First-principles data

Y2O3 (yttrium oxide) in R-3c, on the lattice of In2O3 / hybrid DFT (HSE06) / computed band gap 6.36 eV; vs observed: unstrained Y2O3 (cubic, Ia-3): band gap = 5.6 eV
InGaSeTe, freestanding sheet, +2.4% biaxial strain in its plane / DFT-PBE / computed band gap 0.61 eV
YSiGeNbS8 in I-4m2 / DFT (LDA) / Debye temperature derived from elastic moduli 383.0 K
LuIn2GaO6 (lutetium indium gallium oxide) in P-6m2 / DFT (r2SCAN) (remark: doubtful) / mh* (harmonic average over directions) 0.750 m0
ordered W0.5Mo0.5Te2, freestanding sheet, -0.8% biaxial strain in its plane / DFT-PBE / strain energy 1.755 meV per atom / average in-plane stress (tensile positive) -0.861 N/m
ordered Mg0.75Cd0.25O in Pm-3m / GW (G0W0 from PBE) / computed lowest direct bandgap 4.616 eV
Sr3ZrTi2O9 in P4/mmm, +2% biaxial strain in the (110) plane / MACE-MPA-0 (machine-learned potential) / strain energy 10.09 meV per atom / mean in-plane stress σ∥ (positive = tensile) 5.946 GPa
Mn-Fe-Pt-Ni compound MnFePtNi in Pmmm, +1.5% uniaxial strain along [100] / TPSS / near-Fermi-level density of states (DOS, window half-width ≈ 0.2 eV) 1.040 states/eV per atom / spin polarization around the Fermi energy -45.93 % / maximum local spin moment 3.364 μB
ordered Hf0.25Zr0.75O2 in I-42m / PET-OMat-S (machine-learned potential) / average volume per atom 11.5 Å3/atom
Mo-Al compound Mo3Al in Fm-3m / SevenNet-l3i5 (machine-learned potential) (remark: without LO-TO splitting) / highest optical phonon frequency at Γ 263 cm-1
cubic perovskite CsMgF3 / PET-MAD-S 1.6 (machine-learned potential) / average volume per atom 14.7 Å3/atom
ordered W0.875Mo0.125 in P-4m2 / PW91 / near-Fermi-level density of states (DOS, window half-width ≈ 0.2 eV) 0.403 states/eV per atom
In5PSb4 in R3m / DFT-PBE / average volume per atom 34.5 Å3/atom
LiTaO3 in P4/mbm / DFT-PBE / E − E(Pnma) -17.65 meV per atom
TaZrCN in R3m / rVV10 (remark: doubtful: it includes the strain energy of another functional's geometry) / enthalpy of formation -1.09 eV atom⁻¹
Zn3In2S6 (zinc indium sulfide) in P3m1, +2.4% biaxial strain in the (0001) plane / PBE+D3(BJ) / lattice constant a 3.956 Å / c-axis lattice parameter 17.77 Å / ρ 4.262 g/cm^3 / average nearest-neighbor distance 2.395 Å / shortest In–neighbor distance in the first coordination shell 2.460 Å / d_max from In to its first coordination shell 2.691 Å; vs observed: unstrained Zn3In2S6 (P3m1): a = 3.87, c = 18.9 Å (diffraction); unstrained Zn3In2S6 (hexagonal): density = 4.23 g/cm³
ordered Sc0.5Al0.5N in P3m1 / GW (G0W0 from PBE) / computed band gap 3.93 eV
CuPt-ordered InGaAs2 in R3m, +1.5% biaxial strain in the (0001) plane / DFT-PBEsol / strain energy 4.210 meV per atom / mean in-plane stress σ∥ (positive = tensile) 1.788 GPa
Sc2GaAlO6 in P-6m2, -3.6% biaxial strain in the (0001) plane / DFT (r2SCAN) / average volume per atom 10.3 Å3/atom
BaSrTi2O6 (barium strontium titanium oxide) in Imm2, +0.75% biaxial strain in the (001) plane / rigid-ion Morse (force field) (remark: doubtful) / strain energy 1.510 meV per atom / mean in-plane stress σ∥ (positive = tensile) 2.546 GPa
cubic ZnSe / PBEsol0 / computed band gap 2.52 eV; vs observed: band gap = 2.7 eV (p-type)
Ga2AlAs3 (gallium aluminum arsenide) in Cm / DFT-PBEsol / average of the 4 shortest interatomic distances from the As site 2.455 Å
Cu2GaAlO4 (copper gallium aluminum oxide) in Pnnm / DFT-PBEsol / computed band gap 1.49 eV; vs observed: CuAl0.5Ga0.5O2 (alloy, R-3m): band gap = 2.84 eV (optical absorption)
Pb3Hg3STe5 in Pmmm / SCAN (remark: doubtful: it includes the strain energy of another functional's geometry) / enthalpy of formation -0.15 eV atom⁻¹